DFT results

Crystal	Symmetry	Method	Remark	Volume [Å³/atom]	experimental value
Bi4Se3	C2/m	rev-vdW-DF2	-	30.7	Bi4Se3 (R-3m): volume = 30.08 Å³/atom (diffraction)
Sr2CdTeO6	C2/m	SevenNet-0+D3(BJ) (machine-learned potential)	-	14.0	-
Sc3BiTe2	I4/mmm	DFT-PBEsol	-	25.0	-
Ba2Pd6GaAl	R-3	PET-OMat-S (machine-learned potential)	-	22.1	-
K4H3F	I4/mmm	DFT-PBEsol	-	20.9	-
Co2FeAl	I4/mmm	DFT-r2SCAN	-	11.3	-
MgPb3S3Se	Amm2	SevenNet-0 (machine-learned potential)	-	25.6	-
HgSiS	Pmn21	DFT-PBEsol	-	20.7	-
ordered Mo0.25W0.75Pt2	Immm	DFT-PBEsol	-	15.1	-
VMoPd4	P4/mmm	DFT-r2SCAN	-	14.6	-
Y5Ir4Ni	P4/mmm	DFT-r2SCAN	-	19.8	-
Ni2GaGe2	Pmmn	SevenNet-l3i5 (machine-learned potential)	-	14.3	-
YPd6Bi	P4/mmm	BEEF-vdW	-	18.1	-
WSSe	Pnma	r2SCAN+D3(BJ)	-	19.4	-
CoBiS2	C2/m	DFT-r2SCAN	-	19.8	-
Mg8HfZr3Pb4	I4/mmm	DFT-r2SCAN	-	21.9	-
TaMo2S3Se3	Cm	r2SCAN+D3(BJ)	-	19.6	-
ScSbS3	C2/m	PET-MAD-S 1.6+D3(BJ) (machine-learned potential)	-	21.5	-
Mo3PbO8	Immm	DFT-r2SCAN	-	12.6	-
HfTiNbTe6	Cm	HSE06+D3(BJ)	-	26.1	-
ordered SnSe1.5Te0.5	Pmn21	rVV10	doubtful: it relaxed to a cell whose proportions differ from the given one's by over 8%	28.3	-
ZrNH	P4/nmm	DFT (LDA)	-	11.0	-
hexagonal cesium trichlorovanadate(II)	P63/mmc	DFT-PBEsol	not the ground state	25.8	volume = 26.79 Å³/atom (diffraction)
Sc6PtSe5	C2/m	PET-MAD-S 1.6 (machine-learned potential)	-	21.1	-